NiCu6Zn (space group No. 123) was studied in r²SCAN, where its length of lattice vector a equals 5.085 angstrom, its unit-cell edge length c equals 3.571 angstrom, its calculated density equals 9.087 g/cm^3, its mean nearest-neighbor separation equals 2.517 angstrom, its shortest Ni–neighbor distance in the first coordination shell equals 2.514 angstrom and its distance from nickel to the furthest atom in its first coordination sphere equals 2.543 angstrom. Within SevenNet-l3i5 (machine-learned potential), Mn3Co4Si (space group No. 123) (remark: doubtful: it relaxed to a cell whose proportions differ from the given one's by over 8%) is found to have a second-order elastic constant C44 of 185.1 GPa, a Poisson's ratio (Voigt–Reuss–Hill average) of 0.297, a longitudinal sound velocity v_l (polycrystalline) of 5.705 km s⁻¹, a transverse acoustic velocity v_T in polycrystalline form of 3.067 km s⁻¹ and a Debye temperature from elastic constants of 458.4 K. C4H5NO4S (space group P-1) was studied in MACE-MPA-0+D3(BJ) (machine-learned potential), where its ΔE_f equals -0.7 eV per atom. Within r²SCAN, Ni3CuO (space group No. 221) is found to have a V/N of 10 Å^3/atom. Within r2SCAN+rVV10, C16H14IN3O2 (space group No. 1) is found to have a V/N of 10 Å^3/atom. Experimentally, it has a volume of 10.90 Å³/atom (293 K, diffraction). Within HSE06, Ag6InSb (space group No. 139) is found to have a mean density of states in a window of roughly ±0.2 eV centred on E_F of 0.197 states/eV per atom, a G_VRH of 18.53 GPa, a Young's modulus (Voigt–Reuss–Hill average) of 51.37 GPa, a second-order elastic constant C11 of 114.4 GPa, a second-order elastic constant C12 of 45.56 GPa and a second-order elastic constant C13 of 63.88 GPa. Within SOGGA, W7Co6 (space group No. 166) (ε_biax = +2.4% in the (10-10) plane) is found to have a mean density of states in a window of roughly ±0.4 eV centred on E_F of 0.958 states/eV per atom. HfZrSi2 (space group P4/mmm) (+3% uniaxial strain along [100]) was studied in r²SCAN, where its unit-cell edge length c equals 5.359 angstrom, its calculated density equals 6.934 g/cm^3, its mean nearest-neighbor separation equals 2.680 angstrom, its shortest Hf–neighbor distance in the first coordination shell equals 2.680 angstrom, its distance from hafnium to the furthest atom in its first coordination sphere equals 2.700 angstrom and its mean strain normal to the load axis equals -1.105 %. ordered MnSe0.75S0.25 (space group No. 215) was studied in PBEsol (remark: not the ground state), where its V/N equals 23 Å^3/atom. Mn2NiZnC (space group No. 123) (parallel magnetic moments) was studied in AM05, where its magnetic moment equals 0.8 μ_B/atom. HfTiIr2Co2Ga2 (space group P-4m2) (on the lattice of HfMnIr2Co2Ga2) was studied in HSE06, where its magnetic moment equals 0.2 μ_B/atom. ZrTaNi2Ge4 (space group No. 99) was studied in PBEsol, where its V/N equals 15 Å^3/atom. Within PBEsol, Fe3GaSn2 (space group No. 191) (remark: not the ground state) is found to have a longitudinal sound velocity v_l (polycrystalline) of 5.304 km s⁻¹, a transverse acoustic velocity v_T in polycrystalline form of 2.930 km s⁻¹ and a Debye temperature from elastic constants of 383.8 K. Ga4Al4TeSe7 (space group No. 156) (ε_biax = -1.5% in the (0001) plane) was studied in rev-vdW-DF2, where its hole effective mass (harmonic mean over directions) equals 0.268 mₑ, its total energy per atom referenced to zero strain equals 4.125 meV atom⁻¹ and its average in-plane stress (tensile positive) equals -1.685 GPa. Pd3WSSe4 (space group No. 156) was studied in r2SCAN+rVV10, where its ΔE_f equals 0.0 eV per atom. Ba2Ge2AsP3 (space group No. 5) (ε_[001] = +1.6%, uniaxial) was studied in vdW-DF-C09 (remark: doubtful: the gap is so narrow that the bands may be crossed or inverted), where its computed E_g equals 0.1 eV. Within PBEsol, MnFeCoPt (space group I-4m2) (on the lattice of MnFeCoNi) is found to have a compression modulus of 417 GPa. Zr3Ta5N6 (space group No. 12) (lattice fixed to that of Ta5Nb3N6) was studied in PBEsol, where its mean density of states in a window of roughly ±0.4 eV centred on E_F equals 0.412 states/eV per atom, its G_VRH equals 154.9 GPa, its Young's modulus (Voigt–Reuss–Hill average) equals 405.4 GPa, its Poisson's ratio (Voigt–Reuss–Hill average) equals 0.308, its longitudinal sound velocity v_l (polycrystalline) equals 6.588 km s⁻¹ and its transverse acoustic velocity v_T in polycrystalline form equals 3.467 km s⁻¹. Within SCAN+rVV10, SrCoNiP2 (space group No. 5) (remark: doubtful: it includes the strain energy of another functional's geometry) is found to have an energy relative to the I-4m2 ordering of -0.606 meV atom⁻¹. ZrNbAl6 (space group No. 38) was studied in PET-MAD-S 1.6 (machine-learned potential) (remark: without LO-TO splitting), where its highest-frequency Γ mode without LO–TO splitting equals 349 1/cm. ZrV2C2 (space group No. 166) was studied in PBEsol, where its ΔE_f equals -0.6 eV per atom. Within HSE06, Zr2InN (space group P63/mmc) (+2.25% shear strain between [0001] and [1-100]) is found to have a mean density of states in a window of roughly ±0.2 eV centred on E_F of 0.341 states/eV per atom, a total energy per atom referenced to zero strain of 2.606 meV atom⁻¹ and a shearing stress of 2.153 GPa. RuWO4 (space group No. 109) was studied in SevenNet-0 (machine-learned potential), where its second-order elastic constant C44 equals 56.45 GPa, its Poisson's ratio (Voigt–Reuss–Hill average) equals 0.384, its longitudinal sound velocity v_l (polycrystalline) equals 6.079 km s⁻¹, its transverse acoustic velocity v_T in polycrystalline form equals 2.638 km s⁻¹ and its Debye temperature from elastic constants equals 393.0 K. HfZrCo2Au2Zn2 (space group No. 115) was studied in HISS, where its computed E_g equals 0.0 eV.